LiCuO (I4/mmm): theory against experiment

Volume: calculated: r2SCAN+D3(BJ) 10.96 Å³/atom; SevenNet-l3i5 (machine-learned potential) 11.69 Å³/atom; rev-vdW-DF2 11.45 Å³/atom; r2SCAN+U 11.27 Å³/atom; PBE+D3(BJ) 11.13 Å³/atom; r2SCAN 11.22 Å³/atom; r2SCANh 11.2 Å³/atom; PET-OMAD-S (machine-learned potential) 11.14 Å³/atom; r2SCAN+rVV10 11.08 Å³/atom; PBE 11.69 Å³/atom; PET-OMat-S (machine-learned potential) 11.57 Å³/atom; PET-OMAD-S+D3(BJ) (machine-learned potential) 10.67 Å³/atom; HSE06 11.42 Å³/atom; PBEsol 11.15 Å³/atom | expt.: 11.50 Å³/atom (diffraction)
Formation energy: calculated: MACE-MPA-0 (machine-learned potential) -1.29 eV/atom; r2SCANh -1.328 eV/atom; r2SCAN+U -1.371 eV/atom; PBEsol -1.202 eV/atom; r2SCAN -1.303 eV/atom; PBE -1.198 eV/atom; rev-vdW-DF2 -1.294 eV/atom; r2SCAN+U+rVV10 -1.354 eV/atom; SevenNet-l3i5 (machine-learned potential) -1.201 eV/atom; r2SCAN+rVV10 -1.306 eV/atom; MACE-MPA-0+D3(BJ) (machine-learned potential) -1.289 eV/atom; HSEsol -1.284 eV/atom; HSE06 -1.262 eV/atom | expt.: -391.1 kJ/mol, or -1.351 eV/atom (formation enthalpy, powder, 298 K, HCl solution calorimetry at room temperature)
Lattice constant c: calculated: r2SCAN 3.824 Å; PBEsol 3.823 Å; PBE 3.873 Å | expt.: 3.809 Å (diffraction)